crystal  symmetry  theory  E_f [eV/atom]  experiment
hexagonal Gd2O2S  P-3m1  r²SCAN  -3.43  formation enthalpy -3.615 eV/atom (powder, average of compiled experimental values)